Formula  Space group  Case  lab value  Method  Remark  Result
tialite (Al2TiO5)  -  -  density = 3.68 g/cm³ (theoretical full density)  r²SCAN+rVV10  -  density ρ 3.74 g/cc; E_compound − E_competing phases 33 meV per atom; cohesive energy 6.67 eV per atom
gamma-TaON  -  -  -  HSE06, on the structure from r²SCAN  -  electronic contribution to the relative permittivity at the HSE06 level 6.14
SrCa2P2  P-3m1  (01-11) surface plane  -  r2SCAN  perhaps lowered by a distortion  surface energy σ 0.7 J m⁻²
RbMnIO6  P312  -  -  r²SCAN+U  -  calculated smallest direct band-gap energy E_g,dir 2.56 eV
CaMg3(CO3)4  R-3  temperature: 300  -  r2SCAN  -  max. principal κ_L (300 K, BTE, r2SCAN) 7.34 W/(m K); isotope-pure κ_ph at T = 300 K, averaged over directions (BTE, r2SCAN) 7.01 W/(m K); relative weight of four-phonon processes in the scattering of heat-conducting phonons at 300 K (r2SCAN Boltzmann transport) 12.9 %; MFP below which phonons contribute 50% of κ_lat at 300 K (r²SCAN, BTE) 17.3 nm; aa component of the lattice thermal conductivity tensor at 300 K (BTE with r2SCAN force constants) 7.34 W/(m K); b-axis lattice thermal conductivity at 300 K from the Boltzmann transport equation with r2SCAN 7.34 W/(m K)
pyrochlore Y2Mn2O7  -  (110) surface plane  -  r2SCAN  may be polar  surface energy σ 1.6 J m⁻²
Cd(H2PO2)2  C2/c  -  -  r²SCAN+D4  -  calculated smallest direct band-gap energy E_g,dir 5.34 eV
RhGe  Pnma  -  superconducting temperature = 0.96 K  anisotropic Eliashberg theory in r²SCAN  -  superconducting transition temperature from anisotropic Eliashberg theory with the r2SCAN functional 2.6 K
Zn2SiO4-III  -  -  -  strained cells' stresses (r²SCAN)  -  longitudinal elastic constant supplied to AMSET 138 GPa
Pt2Te3  R-3m  -  -  r²SCAN+rVV10  -  shear modulus μ 37 GPa; Young's modulus (Y) 93 GPa
Tl4Mg3F10  I4/mmm  -  -  HSE06+D3  -  volume per atom 15 Å3/atom
Ni2PtB  Cmcm  -  -  r2SCAN  -  electrical resistivity at 300 K 13 uOhm cm